{"formula": "LaFeO₃ (lanthanum ferrite)", "sg": "#221", "xc": "vdW-DF-C09", "remark": "doubtful: it includes the strain energy of another functional's geometry", "formation energy [eV per atom]": -2.73, "observed": "LaFeO3 (Pnma): formation enthalpy = -1374 kJ/mol, or -2.848 eV/atom (298 K)"}
{"formula": "TiV₄C₃", "sg": "#194", "case": "at 5 GPa", "xc": "SCAN", "calculated band gap [eV]": 0.00}
{"formula": "NiAl₄", "sg": "#12", "xc": "MS2", "density of states within about 0.2 eV of the Fermi level [states/eV per atom]": 0.347}
{"formula": "Na₃As (sodium arsenide)", "sg": "#225", "xc": "HSEsol", "calculated band gap [eV]": 0.82}
{"formula": "ordered Sc₀.₅Al₀.₅N", "sg": "#156", "xc": "WC", "remark": "doubtful: it includes the strain energy of another functional's geometry", "formation energy [eV per atom]": -1.54}
{"formula": "ZrBr (zirconium monobromide)", "sg": "#166", "case": "+1.6% biaxial strain in the (0001) plane", "xc": "vdW-DF-cx", "volume [Å³ per atom]": 24.9, "observed": "unstrained ZrBr (R-3m): volume = 24.86 Å³/atom (diffraction)"}
{"formula": "Pb₂Si₆C₇Ge", "sg": "#156", "case": "-1.2% biaxial strain in the (0001) plane", "xc": "rev-vdW-DF2", "strain normal to the (0001) plane [%]": 0.170}
{"formula": "LiPS₂", "sg": "#164", "xc": "MACE-MPA-0 (machine-learned potential)", "formation energy [eV per atom]": -0.38}
{"formula": "B2 AlRu", "sg": "#221", "xc": "revPBE", "bulk modulus [GPa]": 197, "observed": "bulk modulus = 208 GPa"}
{"formula": "Hf₂Ti₂NbN₅", "sg": "#160", "case": "+0.5% biaxial strain in the (0001) plane", "xc": "PET-OMat-S (machine-learned potential)", "volume [Å³ per atom]": 10.8}
{"formula": "ordered Ta₀.₈Nb₀.₂C", "sg": "#166", "xc": "PET-MAD-S 1.6 (machine-learned potential)", "lowest optical phonon at the zone centre (negative if imaginary) [cm⁻¹]": 74.61}
{"formula": "GeSi2", "sg": "P-3m1", "case": "+1.2% biaxial strain in the (0001) plane", "xc": "PBEsol", "lattice constant a [Å]": 3.941, "lattice constant c [Å]": 9.475, "density [g/cm³]": 3.357, "mean distance to the nearest neighbour [Å]": 2.369, "shortest distance from Si to its first shell of neighbours [Å]": 2.350, "longest distance from Si to its first shell of neighbours [Å]": 2.407}
{"formula": "TiVO₄", "sg": "#119", "xc": "vdW-DF", "density of states within about 0.2 eV of the Fermi level [states/eV per atom]": 0.560, "largest spin moment on one atom [μB]": 1.002}
{"formula": "WCoIr", "sg": "#74", "xc": "PBEsol", "lattice constant a [Å]": 4.672, "lattice constant b [Å]": 5.079, "lattice constant c [Å]": 6.789, "density [g/cm³]": 17.93, "mean distance to the nearest neighbour [Å]": 2.515}
{"formula": "RuNiSi₂", "sg": "#123", "case": "at 1.5 GPa", "xc": "r2SCAN", "remark": "without LO-TO splitting", "highest zone-center phonon [cm⁻¹]": 460}
{"formula": "NaAgO", "sg": "#139", "case": "+2% uniaxial strain along [001]", "xc": "PBE", "remark": "without LO-TO splitting", "highest zone-center phonon [cm⁻¹]": 485}
{"formula": "GaBAsSb", "sg": "#160", "xc": "optB88-vdW", "density of states within about 0.2 eV of the Fermi level [states/eV per atom]": 0.407}
{"formula": "WP", "sg": "P-6m2", "xc": "SevenNet-0 (machine-learned potential)", "volume [Å³ per atom]": 14.7, "observed": "WP (Pnma): volume = 14.39 Å³/atom (diffraction)"}
{"formula": "TiSSe", "case": "two-dimensional crystal, on the lattice of SnSSe", "xc": "PBEsol", "electron affinity [eV]": 5.63}
{"formula": "In₂AlP₂As", "sg": "#156", "xc": "SevenNet-0 (machine-learned potential)", "volume [Å³ per atom]": 25.5}
{"formula": "calcite-type manganese carbonate", "case": "+2% biaxial strain in the (10-10) plane", "xc": "SCAN", "magnetic moment [μB per atom]": 0.00}
{"formula": "Ag₂PtO₂", "sg": "#166", "case": "on the lattice of Ag2NiO2", "xc": "PBE", "mean distance to the nearest neighbour [Å]": 2.263, "mean distance from the Pt site to its 6 nearest neighbours [Å]": 2.071}
{"formula": "M'-dysprosium tantalate", "xc": "r2SCANh", "remark": "not the ground state", "largest spin moment on one atom [μB]": 4.939}
{"formula": "Cd4Zn4S3Te5", "sg": "P3m1", "xc": "MACE-MPA-0 (machine-learned potential)", "elastic constant C44 [GPa]": 12.55, "Poisson's ratio (Hill average)": 0.358, "longitudinal speed of sound in a polycrystal [km/s]": 3.399, "transverse speed of sound in a polycrystal [km/s]": 1.600, "elastic Debye temperature [K]": 173.6}
{"formula": "Li₇Mn₄CoO₁₂", "sg": "#5", "xc": "rSCAN", "remark": "not the ground state", "magnetic moment [μB per atom]": 0.58}
{"formula": "CSi3", "sg": "P3m1", "xc": "GFN1-xTB (tight binding)", "remark": "without LO-TO splitting", "highest zone-center phonon [cm⁻¹]": 631}
{"formula": "Y₃Sc₂GaN₆", "sg": "#156", "xc": "PBE", "electron effective mass [electron masses]": 0.25}
{"formula": "HfZr3S8", "sg": "P-42m", "case": "at 1.5 GPa", "xc": "RPBE", "calculated smallest direct gap [eV]": 0.955}
{"formula": "FeNiB", "sg": "Cm", "xc": "MACE-MPA-0 (machine-learned potential)", "lowest optical phonon at the zone centre (negative if imaginary) [cm⁻¹]": 107.6}
{"formula": "B₂O₃ (boron oxide)", "sg": "#167", "case": "+3% biaxial strain in the (0001) plane, other dimensions held", "xc": "r2SCAN+rVV10", "remark": "doubtful", "hole mass (harmonic mean over directions) [m_e]": 2.013}
{"formula": "ordered HfGe₀.₅Si₀.₅O₄", "sg": "#82", "xc": "HSE06@PBE", "calculated band gap [eV]": 6.37}
{"formula": "TlI (thallium iodide)", "sg": "#225", "xc": "rSCAN", "remark": "doubtful: it includes the strain energy of another functional's geometry", "energy relative to the Cmcm structure [meV/atom]": -2.80}